## NiAs-type BaO (P63/mmc)
MGGAC results
computed band gap: 3.03 eV
observed: BaO (rocksalt, Fm-3m): band gap = 4.0 eV

## PbGe$_2$SSe$_2$ (P$\bar{3}$m1)
PBEsol results
computed band gap: 0.00 eV

## W$_2$SO$_5$ (P4mm), biaxially strained by +1.5% in the (110) plane, cell otherwise fixed
r2SCAN+rVV10 results
remark: doubtful: it relaxed to a cell whose proportions differ from the given one's by over 8%
computed band gap: 0.83 eV

## MgZn$_5$Se$_6$ (P3m1)
HSE06 results
computed band gap: 2.51 eV

## CuAgBr2Cl2 (C2)
HSE06+D3(BJ) results
remark: not the ground state; doubtful: the cell isn't fully relaxed
computed band gap: 0.00 eV

## BiSbIn$_2$O$_6$ (Pmn2$_1$), +2% strain along the [001] axis, no transverse cell relaxation
MS2 results
computed band gap: 2.06 eV

## Hf4RhPd (P4/mmm)
HSE06 results
computed band gap: 0.00 eV

## CuBiOTe (P4/nmm), -1.5% strain applied along the [100] axis
r2SCAN+SOC results
computed band gap: 0.00 eV
observed: unstrained CuBiOTe (P4/nmm): band gap = 0.4 eV (approximate value)

## K$_3$RbGe$_2$As$_4$ (Cm)
HSE06 results
computed band gap: 1.59 eV

## Bi2OS2 (C2/m)
r2SCAN+D3(BJ) results
computed band gap: 1.66 eV
observed: Bi2OS2 (tetragonal layered, CeOBiS2 type, P4/nmm): band gap = 0.99 eV (powder, diffuse reflectance)

## Mg$_4$HgSTe$_4$ (R3m)
HSE12 results
computed band gap: 1.74 eV

## YAg$_2$Ga$_2$ (Fmmm)
LDA results
computed band gap: 0.00 eV